Calculated properties

monoclinic ordered Ge₀.₂₅Si₀.₇₅O₂ (P2/m, no. 10) was studied in MACE-MPA-0+D3(BJ) (machine-learned potential), where its bulk modulus B equals 275 GPa.
Within DFT (PBEsol), NaBiO3 (R3c) (on the lattice of NaNbO3) is found to have a bulk modulus B of 158 GPa.
Within RPBE, zinc-blende ZrC (F-43m) is found to have a bulk modulus B of 143 GPa. Experiment gives ZrC (Fm-3m) a bulk modulus of 220 GPa (single crystal, 298 K).
Within DFT (PBEsol), hcp osmium is found to have a bulk modulus B of 435 GPa. Measurements on Os (P63/mmc) find a bulk modulus of 418 GPa (hcp).
cubic V₂WTa (Fm3̄m, no. 225) was studied in DFT (PBEsol), where its bulk modulus B equals 232 GPa.
hexagonal strontium digallide (P6/mmm, no. 191) was studied in DFT (PBEsol), where its bulk modulus B equals 47 GPa.
Sc6GaTe2 (P-62m) was studied in DFT (PBEsol), where its bulk modulus B equals 77 GPa.
Within vdW-DF-C09, GaBP2 (P3m1) is found to have a bulk modulus B of 106 GPa.
anatase-type ZrO2 (I41/amd) was studied in DFT (PBEsol), where its bulk modulus B equals 183 GPa. In experiments on ZrO2 (P21/c), the bulk modulus is 159 GPa (powder, 298 K, synchrotron X-ray diffraction under hydrostatic pressure).
Within SevenNet-0 (machine-learned potential), monoclinic CoPtNi₂ (P2/m, no. 10) is found to have a bulk modulus B of 240 GPa.
Within MACE-MPA-0 (machine-learned potential), cubic Cs₂AgAlF₆ (Fm3̄m, no. 225) is found to have a bulk modulus B of 41 GPa.
Within SevenNet-l3i5 (machine-learned potential), rhombohedral PbFe₂TiO₆ (R3, no. 146) is found to have a bulk modulus B of 133 GPa.
Within PET-OMAD-S (machine-learned potential), cubic Au₃Pd (Pm3̄m, no. 221) (keeping the Au₃Cu lattice) is found to have a bulk modulus B of 211 GPa.
Within DFT (PBE), orthorhombic cadmium stannate (Pbam, no. 55) is found to have a bulk modulus B of 132 GPa.
cubic strontium disilicide (P4₃32, no. 212) was studied in r2SCAN meta-GGA, where its bulk modulus B equals 63 GPa. In experiments on SrSi2 (P4332), the bulk modulus is 50.3 GPa (SrSi2 type).
Within EAM (force field), trigonal CoNiCu (P3m1, no. 156) is found to have a bulk modulus B of 155 GPa.